When FePd₃B₄ [Pm, #6] is calculated with PET-OMat-S (machine-learned potential), the G_Hill is 65.43 GPa and the Hill Young's modulus E_H is 176.6 GPa. When tetragonal ZrO₂ is calculated with PET-MAD-S 1.6+D3(BJ) (machine-learned potential), the G_Hill is 77.45 GPa, the Hill Young's modulus E_H is 203.5 GPa, the elastic constant C11 is 377.3 GPa, the elastic constant C12 is 207.9 GPa, the elastic constant C13 is 55.52 GPa and the elastic constant C33 is 302.0 GPa. When it is measured, the Young's modulus is 210 GPa (tetragonal, ceramic, Y2O3-stabilised (Y-TZP)). When ZrO2 (monoclinic, P21/c) is measured, the shear modulus is 96.3 GPa (polycrystal, 298 K). We ran DFT (LDA) on TlInN2 [Cm] (remark: doubtful) and found that its G_Hill is 46.21 GPa, its Hill Young's modulus E_H is 123.7 GPa, its Voigt-Reuss-Hill Poisson ratio ν_VRH is 0.338, its longitudinal wave speed c_L in a polycrystal is 4.608 km/s, its v_t (polycrystal) is 2.280 km/s and its Debye temperature derived from elastic moduli is 301.1 K. When In₂GaAlS₆ [P-6m2, #187] is calculated with SevenNet-0+D3(BJ) (machine-learned potential), the G_Hill is 18.32 GPa, the Hill Young's modulus E_H is 50.92 GPa, the elastic constant C11 is 92.32 GPa, the elastic constant C12 is 76.69 GPa, the elastic constant C13 is 57.60 GPa and the elastic constant C33 is 127.0 GPa. We ran SevenNet-l3i5 (machine-learned potential) on Cd₂HgZnTe₄ [P3m1, #156] (P3m1 site ordering, fraction of unlike pairs = 30%) and found that its G_Hill is 12.58 GPa, its Hill Young's modulus E_H is 33.78 GPa, its elastic constant C11 is 51.88 GPa, its elastic constant C12 is 30.09 GPa, its elastic constant C13 is 22.97 GPa and its elastic constant C33 is 66.18 GPa. When defect chalcopyrite CdGa₂Se₄ is calculated with MACE-MPA-0 (machine-learned potential), the G_Hill is 17.84 GPa, the Hill Young's modulus E_H is 45.14 GPa, the elastic constant C11 is 45.34 GPa, the elastic constant C12 is 21.16 GPa, the elastic constant C13 is 27.01 GPa and the elastic constant C33 is 48.70 GPa. When Mg₂ZnCl₆ [C2/m, #12] is calculated with MACE-MPA-0+D3(BJ) (machine-learned potential), the G_Hill is 17.55 GPa, the Hill Young's modulus E_H is 44.23 GPa and the Voigt-Reuss-Hill Poisson ratio ν_VRH is 0.260. When Mn₃Ru₃Sn₂ [P4mm, #99] is calculated with PET-OMat-S (machine-learned potential), the G_Hill is 50.77 GPa, the Hill Young's modulus E_H is 131.9 GPa, the elastic constant C11 is 157.4 GPa, the elastic constant C12 is 58.61 GPa, the elastic constant C13 is 104.7 GPa and the elastic constant C33 is 144.1 GPa. We ran SevenNet-l3i5 (machine-learned potential) on Cs₂HfBr₃I₃ [R3m, #160] and found that its G_Hill is 3.24 GPa, its Hill Young's modulus E_H is 8.50 GPa, its elastic constant C11 is 11.55 GPa, its elastic constant C12 is 5.14 GPa, its elastic constant C13 is 5.03 GPa and its elastic constant C33 is 14.06 GPa. We ran MACE-MPA-0 (machine-learned potential) on fluorite-type PtAl2 [Fm-3m] and found that its G_Hill is 36.96 GPa, its Hill Young's modulus E_H is 100.3 GPa, its elastic constant C11 is 152.6 GPa, its elastic constant C12 is 99.71 GPa and its elastic constant C44 is 46.22 GPa. When KBiO₃ [Pm-3m, #221] (lattice parameters set to KNbO₃ values) is calculated with MACE-MPA-0 (machine-learned potential), the G_Hill is 89.42 GPa, the Hill Young's modulus E_H is 233.9 GPa, the elastic constant C11 is 415.7 GPa, the elastic constant C12 is 96.82 GPa, the elastic constant C44 is 59.48 GPa and the Voigt-Reuss-Hill Poisson ratio ν_VRH is 0.308. When MnFeNi6 [P4/mmm] is calculated with PET-OMat-S (machine-learned potential), the G_Hill is 93.20 GPa, the Hill Young's modulus E_H is 236.4 GPa, the elastic constant C11 is 242.6 GPa, the elastic constant C12 is 132.0 GPa, the elastic constant C13 is 134.9 GPa and the elastic constant C33 is 243.4 GPa. We ran PET-OMat-S (machine-learned potential) on Ga₂AlAs₃ [P3m1, #156] and found that its G_Hill is 39.41 GPa, its Hill Young's modulus E_H is 97.52 GPa, its elastic constant C11 is 121.2 GPa, its elastic constant C12 is 35.95 GPa, its elastic constant C13 is 28.48 GPa and its elastic constant C33 is 128.2 GPa. When InAlPSb [P3m1, #156] is calculated with MACE-MPA-0 (machine-learned potential), the G_Hill is 21.63 GPa, the Hill Young's modulus E_H is 57.81 GPa, the elastic constant C11 is 83.50 GPa, the elastic constant C12 is 46.96 GPa, the elastic constant C13 is 39.87 GPa and the elastic constant C33 is 111.6 GPa. We ran r²SCAN+rVV10 on ScIn₂AlO₆ [P-6m2, #187] and found that its G_Hill is 76.42 GPa, its Hill Young's modulus E_H is 202.2 GPa, its elastic constant C11 is 290.9 GPa, its elastic constant C12 is 171.9 GPa and its elastic constant C13 is 122.9 GPa. We ran Stillinger-Weber (force field) on Zn₂CdHgS₄ [P-42m, #111] and found that its G_Hill is 27.60 GPa, its Hill Young's modulus E_H is 73.83 GPa, its elastic constant C11 is 110.4 GPa, its elastic constant C12 is 67.54 GPa, its elastic constant C13 is 56.46 GPa and its elastic constant C33 is 101.9 GPa. We ran MACE-MPA-0 (machine-learned potential) on Ta₂Ru₂PtCo₃ [C2/m, #12] and found that its G_Hill is 120.5 GPa and its Hill Young's modulus E_H is 313.6 GPa. We ran PBE+D3(BJ) on α-MgCl₂ and found that its G_Hill is 13.02 GPa, its Hill Young's modulus E_H is 32.78 GPa, its elastic constant C11 is 72.99 GPa, its elastic constant C12 is 18.58 GPa and its elastic constant C13 is 7.58 GPa. When zinc blende SiGe [F-43m, #216] is calculated with DFT (PBEsol), the G_Hill is 56.32 GPa, the Hill Young's modulus E_H is 137.4 GPa, the E − E(Pmm2) is 7.61 meV atom⁻¹, the Voigt-Reuss-Hill Poisson ratio ν_VRH is 0.220 and the H_V (empirical estimate) is 8.505 GPa. We ran MACE-MPA-0 (machine-learned potential) on Cd₂BiTaO₆ [R-3, #148] and found that its G_Hill is 53.78 GPa, its Hill Young's modulus E_H is 142.7 GPa, its elastic constant C11 is 241.4 GPa, its elastic constant C12 is 122.4 GPa, its elastic constant C13 is 93.89 GPa and its elastic constant C33 is 164.8 GPa. When Al₄PAs₃ [P-43m, #215] is calculated with PET-OMat-S (machine-learned potential), the G_Hill is 41.29 GPa, the Hill Young's modulus E_H is 103.7 GPa, the elastic constant C11 is 108.6 GPa, the elastic constant C12 is 51.76 GPa, the elastic constant C44 is 53.02 GPa and the Voigt-Reuss-Hill Poisson ratio ν_VRH is 0.256. We ran PET-MAD-S 1.6 (machine-learned potential) on GaBP₂ [R3m, #160] and found that its G_Hill is 81.25 GPa, its Hill Young's modulus E_H is 196.1 GPa, its elastic constant C11 is 212.3 GPa, its elastic constant C12 is 50.51 GPa, its elastic constant C13 is 50.53 GPa and its elastic constant C33 is 284.6 GPa. When hcp Ag [P63/mmc] (started as hcp) is calculated with GFN1-xTB (tight binding), the G_Hill is 25.67 GPa, the Hill Young's modulus E_H is 71.58 GPa, the energy relative to fcc is 6.47 meV atom⁻¹, the Voigt-Reuss-Hill Poisson ratio ν_VRH is 0.394, the longitudinal wave speed c_L in a polycrystal is 3.941 km/s and the v_t (polycrystal) is 1.647 km/s. Experiment gives Ag (Fm-3m) a shear modulus of 30.3 GPa (293 K, isotropic aggregate), a Poisson's ratio of 0.37 (polycrystal, 295 K), a longitudinal speed of sound of 3704 m/s (293 K) and a transverse speed of sound of 1.66 km/s (polycrystal). Experiment gives Ag (fcc, Fm-3m) a Young's modulus of 76 GPa. We ran PET-MAD-S 1.6 (machine-learned potential) on LiPdIn₂ [Fm-3m, #225] and found that its G_Hill is 30.12 GPa, its Hill Young's modulus E_H is 79.23 GPa, its elastic constant C11 is 85.12 GPa, its elastic constant C12 is 64.74 GPa, its elastic constant C44 is 59.79 GPa and its Voigt-Reuss-Hill Poisson ratio ν_VRH is 0.315.